DFT (PBEsol) predicts that SnPdY2 (space group Amm2, no. 38) has an electron-phonon resistivity at 300 K of 60.3 μΩ-cm.
DFT (PBEsol) predicts that Ru2Nb (space group P6_3/mmc, no. 194) (using the MoRu2 cell parameters) has an electron-phonon resistivity at 300 K of 24.4 μΩ-cm.
r2SCAN meta-GGA gives ZnZr3Hf2 (space group P4/mmm, no. 123) an electron-phonon resistivity at 300 K of 69.1 μΩ-cm.
DFT (PBEsol) predicts that Al5HfTaTi (space group P4/mmm, no. 123) has an electron-phonon resistivity at 300 K of 18.0 μΩ-cm.
DFT (PBEsol) predicts that SnAg2Au (space group P4/mmm, no. 123) has an electron-phonon resistivity at 300 K of 8.5 μΩ-cm.
r2SCAN meta-GGA gives PtYLaGe (space group Amm2, no. 38) an electron-phonon resistivity at 300 K of 42.8 μΩ-cm.
r2SCAN meta-GGA gives Al7Ag (space group P2/m, no. 10) an electron-phonon resistivity at 300 K of 5.9 μΩ-cm.
r2SCAN meta-GGA predicts that BaSrPd2Al4 (space group Amm2) has an electron-phonon resistivity at 300 K of 27.0 μΩ-cm.
r2SCAN meta-GGA predicts that NbTiCAs (space group P6_3mc, no. 186) has an electron-phonon resistivity at 300 K of 26.9 μΩ-cm.
r2SCAN meta-GGA predicts that InMgZr2 (space group Pmmm, no. 47) has an electron-phonon resistivity at 300 K of 26.5 μΩ-cm.
r2SCAN meta-GGA gives W5TiAl2 (space group P-4m2) an electron-phonon resistivity at 300 K of 76.5 μΩ-cm.
r2SCAN meta-GGA gives RuB2 (ruthenium diboride) (space group Pmmn, no. 59) an electron-phonon resistivity at 300 K of 28.9 μΩ-cm. In the lab, it shows a resistivity of 22.5 μΩ cm (orthorhombic layered, puckered boron honeycomb, 315 K, electrical transport).
r2SCAN meta-GGA gives Ir2CuZn4 (space group Cmmm) an electron-phonon resistivity at 300 K of 6.2 μΩ-cm.
r2SCAN meta-GGA predicts that Al4IrRh3 (space group P4/mmm, no. 123) has an electron-phonon resistivity at 300 K of 4.8 μΩ-cm.
DFT (PBEsol) gives Zn2TiGe (space group P4/mmm, no. 123) an electron-phonon resistivity at 300 K of 9.5 μΩ-cm.
DFT (PBEsol) predicts that Ni2PtTi (space group P4/mmm, no. 123) has an electron-phonon resistivity at 300 K of 11.8 μΩ-cm.